According to DFT (PBEsol), a neutral N vacancy in V3GaN (Cmcm) (N-rich) has a ΔE$_{f}$ of 3.73 eV.

At the r2SCAN+rVV10 level, Cu$_{2}$MgSiSe$_{3}$S (Cm, No. 8) shows a volume per atom of 20.8 Å³ per atom.

According to HSE06 hybrid DFT, Ag3PSe4 (Pmn21) has a magnetic moment of 0.00 Bohr magnetons per atom.

According to r2SCAN+rVV10, the (010) surface plane of KSrVO$_{4}$ (Pnma, No. 62) has a surface formation energy of 0.85 J/m2.

At the RPBE level, tau-Ti$_{3}$Co$_{20}$B$_{6}$ (compare: mixture) shows a GGA-RPBE atomic volume of 10.19 Å³ per atom, a ΔE$_{f}$ (RPBE) of -0.317 eV/atom and a highest RPBE on-site magnetic moment of 1.18 μ_B.

According to r2SCAN meta-GGA, TlO(OH) (Pnma, No. 62) has a formation energy from the elements of -0.86 eV/atom.

At the RPBE level, the (017) surface plane of Y$_{3}$Ni$_{4}$P$_{4}$ (Immm, No. 71) shows a DFT-RPBE adsorption energy E$_{ad}$ of molecularly adsorbed NH$_{3}$ of -0.80 eV.

According to r2SCAN+rVV10, the (101) surface plane of ramsdellite TiO$_{2}$ (Pnma, No. 62) has a surface formation energy of 0.85 J/m2. Experiment gives TiO2 (rutile, P42/mnm) a mean surface energy of 2.2 J/m² (anhydrous surface).

According to r2SCAN, harmonic, AgHg$_{2}$BSe$_{4}$ (I$\bar{4}$, No. 82) has a min. optical phonon freq. at Γ (DFT-r2SCAN, neg. if imag.) of 14 cm-1, a maximum Γ-point phonon frequency ω$_{max}$ (r²SCAN, no non-analytic term correction) of 532 cm-1, a r2SCAN minimum phonon frequency ω$_{min}$ over cell-doubling modes (< 0 if imaginary) of 15 cm-1, a largest imaginary phonon frequency (r2SCAN, given as negative, 0 if none) of 0 cm-1, a highest frequency in the r²SCAN phonon dispersion of 552 cm-1 and a ⟨ω$_{ph}$⟩ (r2SCAN) of 163 cm-1.

According to r2SCAN+rVV10, the (311) surface plane of Bi$_{5}$Se$_{8}$ (F$\bar{4}$3m, No. 216) has a surface formation energy of 0.29 J/m2.

According to rev-vdW-DF2, AsTeSe (C2/m) has a volume per atom of 28.0 Å³ per atom.

According to r2SCAN+rVV10, the (0001) surface of Sb2Te3 (R-3m) has an IP of 4.91 eV.

At the r2SCAN+rVV10 level, Pr4SbSe3 (Cmmm) shows a D$_{calc}$ of 6.70 g cm⁻³, a ΔE vs. competing phases of 7 meV/atom and a DOS at E$_{F}$ of 0.45 per eV per atom.

According to r2SCAN+rVV10, Mn$_{2}$VO$_{5}$ (C2/c, No. 15) has a D$_{calc}$ of 4.16 g cm⁻³, a ΔE vs. competing phases of 34 meV/atom and a cohesive energy of the solid of 5.58 eV/atom.

At the r2SCAN meta-GGA level, the (110) surface plane of Zn$_{2}$InPN$_{4}$ (Pmn2$_{1}$, No. 31) shows a surface formation energy of 1.44 J/m2.

According to G0W0@r2SCAN, La2W2O9 (P-1) (start: r²SCAN) has a minimum direct gap from r²SCAN-based G₀W₀ of 4.93 eV and a difference between the direct and fundamental band gaps (G0W0 from r2SCAN) of 0.00 eV.

According to the study of a defect in HSE06 (with r2SCAN+rVV10's lattice and size correction), interstitial Sn in Ag2ZnSnTe3S (Cm) has a donor level below the CBM (HSE06) of 0.37 eV and a depth of the deepest CTL from the closest band edge (HSE06 hybrid functional) of 0.19 eV.

At the r2SCAN+U level, Sr3NiV12O32 (Cm) (remark: the magnetic order is undecided) shows a magnetic moment of 0.04 Bohr magnetons per atom.

According to HSE06 hybrid DFT, KU$_{2}$O$_{6}$ (Fm$\bar{3}$m, No. 225) has a computed E$_{g}$ (direct) of 3.04 eV.

At the r2SCAN meta-GGA level, Nd$_{2}$Co$_{3}$Al$_{9}$ (Cmcm, No. 63) shows a formation energy from the elements of -0.49 eV/atom.

At the RPBE level, the (0001) surface plane of PtTe (R$\bar{3}$m, No. 166) shows an O adsorption energy (RPBE) of 2.07 eV, a DFT-RPBE CO adsorption energy of -0.01 eV and a RPBE adsorption energy difference ΔE_O − ΔE_CO of 2.079 eV.

According to r2SCAN meta-GGA, IrZn (P$\bar{6}$m2, No. 187) has a G of 110 GPa and an E of 285 GPa.

According to r2SCAN meta-GGA, Ti$_{2}$Sn (P$\bar{6}$2m, No. 189) has a G of 42 GPa and an E of 112 GPa.

According to r2SCAN meta-GGA, the (010) surface plane of Rh$_{6}$AgGa$_{5}$ (Cmmm, No. 65) has a surface formation energy of 1.57 J/m2.

According to r2SCAN, harmonic, MnNi$_{4}$Ga$_{3}$ (R$\bar{3}$m, No. 166) has a min. optical phonon freq. at Γ (DFT-r2SCAN, neg. if imag.) of 82 cm-1, a maximum Γ-point phonon frequency ω$_{max}$ (r²SCAN, no non-analytic term correction) of 251 cm-1, a r2SCAN minimum phonon frequency ω$_{min}$ over cell-doubling modes (< 0 if imaginary) of 51 cm-1, a largest imaginary phonon frequency (r2SCAN, given as negative, 0 if none) of 0 cm-1, a highest frequency in the r²SCAN phonon dispersion of 267 cm-1 and a ⟨ω$_{ph}$⟩ (r2SCAN) of 170 cm-1.

According to r2SCAN+rVV10, 4Hc-TaSe$_{2}$ has a volume per atom of 22.3 Å³ per atom. Experiment gives it a volume of 21.75 Å³/atom (diffraction).

According to r2SCAN meta-GGA, PdSc$_{7}$W$_{12}$O$_{48}$ (P1, No. 1) has a volume per atom of 18.2 Å³ per atom.

According to r2SCAN+rVV10, MgZn4S5 (P3m1) has a G of 30 GPa and an E of 80 GPa.

According to r2SCAN meta-GGA, La$_{3}$YO$_{6}$ (R$\bar{3}$, No. 148) has a CB to CB+1 separation ΔE at the CBM k-point of 0.60 eV, a minimum splitting between the top two valence bands near the VBM of 0.00 eV, a hole effective mass in the lightest direction of 6.18 m_0, a hole effective mass in the heaviest direction of 16.3 m_0, an abs(E$_{v}$↑ − E$_{v}$↓) of 0.00 eV and an energy separation between the highest and second-highest valence bands at the VBM k-point of 0.11 eV.

At the r2SCAN meta-GGA level, RuIn7Mg8F40(40-1) (C2, #5) shows a surface formation energy of 0.62 J/m2.

At the HSE06 hybrid DFT level, MgAl$_{2}$B$_{28}$ (P1, No. 1) shows a computed E$_{gap}$ of 1.38 eV.

At the r2SCAN meta-GGA level, Mg$_{8}$CdIr$_{7}$F$_{48}$ (R$\bar{3}$, No. 148) shows a D$_{calc}$ of 5.26 g cm⁻³, a ΔE vs. competing phases of 38 meV/atom, a cohesive energy of the solid of 4.15 eV/atom and a DOS at E$_{F}$ of 0.46 per eV per atom.